DFT results

Experiment gives Sr3CuIrO6 (C2/c) a = 9.298, b = 9.714, c = 6.71 Å (single crystal, single-crystal X-ray diffraction, on the paper's own axes). With PBEsol, we obtain for Sr3CuIrO6 (C2/c) a length of lattice vector a of 9.333 Å, a unit-cell parameter b of 9.604 Å, a c-axis lattice parameter of 6.662 Å, a calculated density of 6.837 g/cm³, an avg. NN distance rNN of 2.133 Å and an angle β between the conventional lattice vectors a and c of 91.11 degrees.